DFT results

KBaBi (space group P6<sub>3</sub>/mmc); DFT-HSE06; calculated band gap 0.4 eV
GaSb (space group I-4m2); DFT-r2SCAN; formation energy 0.1 eV/atom; vs experiment: GaSb (F-43m): formation enthalpy = -41.8 kJ/mol (298 K)
InCl<sub>3</sub> (indium trichloride) (space group P6<sub>3</sub>/mmc); DFT-HSE06; calculated least direct gap 4.18 eV
Ca<sub>3</sub>Y<sub>5</sub>P<sub>4</sub> (space group R-3m); DFT-r2SCAN; volume 30 Å³/atom
CsCuO<sub>2</sub> (space group Cmcm); r²SCAN+rVV10; net magnetic moment 0.0 μB/atom
Tl<sub>3</sub>MoH<sub>5</sub>TeO<sub>9</sub> (space group P1); r²SCAN+rVV10; static dielectric constant 14
PtCuB (space group Fdd2); DFT-r2SCAN; net magnetic moment 0.0 μB/atom
BiThTe (space group P4/nmm); r²SCAN, for the best-conducting or the mean polarisation; energy of the lowest plasmon for the best-conducting or the mean polarisation 15.71 eV
RuPS (space group P21/c); DFT-r2SCAN; volume 15 Å³/atom
InTaN<sub>2</sub> (space group I-42d); DFT-r2SCAN; net magnetic moment 0.0 μB/atom
NaCuH<sub>2</sub> (space group I-42d); DFT-r2SCAN; calculated band gap 2.0 eV
Na<sub>2</sub>CdBi (space group Fm-3m); r²SCAN, from the optical spectrum; plasma energy of the free electrons 5.01 eV
LiPd<sub>2</sub>As (space group Fm-3m); DFT-r2SCAN; density 8.67 g/cm³; energy above competing phases 51 meV/atom; cohesive energy 3.67 eV/atom; states at Fermi level 0.48 per eV per atom
Ba<sub>2</sub>PbTeO<sub>6</sub> (space group R-3); DFT-r2SCAN; mean electron effective mass 0.47 m_e
LiBeF3 (space group Ama2); DFT-HSE06; calculated least direct gap 9.87 eV
Re<sub>3</sub>Ge<sub>3</sub>As<sub>4</sub> (space group Im-3m); DFT-r2SCAN; density 10.56 g/cm³; energy above competing phases 90 meV/atom; cohesive energy 4.57 eV/atom; states at Fermi level 0.31 per eV per atom
Zr<sub>3</sub>Nb<sub>2</sub>Ge<sub>3</sub>B (space group P6<sub>3</sub>/mcm); a learned potential, Reuss's bound at 300 K, on a structure that the potential relaxed and DFT didn't; Reuss bulk modulus at 300 K by a learned potential 163.4 GPa
KCu2NbS4 (space group Ama2); r²SCAN+rVV10, averaged at 300 K; mean hole mass 1.55 mₑ
Na<sub>3</sub>PS<sub>4</sub> (sodium tetrathiophosphate) (space group I-43m); optB86b-vdW; volume 21 Å³/atom; vs experiment: Na3PS4 (P-421c): volume = 21.44 Å³/atom (300 K, diffraction)
Pb<sub>3</sub>MgNb<sub>2</sub>O<sub>9</sub> (lead magnoniobate) (space group P-3m1); DFT-r2SCAN; volume 13 Å³/atom
double perovskite Cs<sub>2</sub>AgAsCl<sub>6</sub>; r²SCAN+rVV10, averaged at 300 K; mean hole mass 0.42 mₑ
BaNi<sub>2</sub>P<sub>2</sub> (space group I4/mmm); DFT-r2SCAN; volume 18 Å³/atom
Li<sub>8</sub>As<sub>2</sub>Te (space group Immm); G0W0 with spin-orbit coupling; calculated band gap 2.3 eV
MgGa3N3 (space group P3m1); DFT-HSE06; formation energy -0.5 eV/atom